Simulation summary

monoclinic GaInP2 (space group Cm) / MACE-MPA-0 (machine-learned potential) / volume 23.9 Å³/atom
Ti2HfCN2 (space group Imm2) / GGA-PBEsol / volume 10.3 Å³/atom
beta-nickel diarsenide / r²SCAN / volume 16.2 Å³/atom; vs measured: volume 16.29 Å³/atom (diffraction)
orthorhombic TiSi3O8 (space group C222) / PET-MAD-S 1.6 (machine-learned potential) / volume 9.2 Å³/atom
Ni2SbTe2 (space group P63/mmc) / MACE-MPA-0 (machine-learned potential) / volume 21.8 Å³/atom; vs measured: volume 20.75 Å³/atom (diffraction)
beta-quartz silica / r²SCAN / volume 13.6 Å³/atom; vs measured: volume 13.23 Å³/atom (diffraction)
diamond cubic Si (space group Fd-3m) / LDA / volume 19.6 Å³/atom; vs measured: volume 20.02 Å³/atom (300 K, diffraction)
rhombohedral AgCu3O2 (space group R-3m) / GGA-PBE / volume 14.7 Å³/atom